First-principles data

crystal, space group, case, theory, remark, result, experiment
trigonal Ge₄Sb₂Te₇, -, -, LDA, doubtful: it includes the strain energy of another functional's geometry, ΔE_f -0.1 eV atom⁻¹, "formation enthalpy = -134.9 kJ/mol (layered tetradymite-like, 298 K, silver-saturated, extrapolated from 455-505 K, EMF of galvanic cells)"
La₃CuTiS₇, P6₃, -, r2SCAN, -, B_0 64 GPa, -
C₄N₅S₃, P1̄, at 2 gigapascals, r²SCAN+D3(BJ), -, maximum first-shell bond length around sulfur 1.720 Å; volume change -8.612 %, -
Rb₂Na₂Pb₄SbAs₃, Cm, +1% (001) biaxial strain, HSE06, -, calculated band gap 0.6 eV, -
BiSb3SeTe5, -, "sheet, +1% uniaxial strain in its plane, at right angles to a shortest lattice vector", PBEsol, -, calculated band gap 0.6 eV, -
ZrSe3, -, "sheet, +1.2% biaxial strain in its plane", r2SCAN, -, energy difference ΔE with respect to the unstrained lattice 2.451 meV/atom; average in-plane stress (tensile positive) 1.308 N/m, -
RuNi₃Co₂, P3m1, -, PET-OMat-S (machine-learned potential), -, volume per atom 11 Å³/atom, -
CO₂, Pbcn, at 8 gigapascals, vdW-DF3-opt2, -, volume per atom 10 Å³/atom, "CO2 (Pa-3) at ambient pressure: volume = 14.82 Å³/atom (150 K, diffraction)"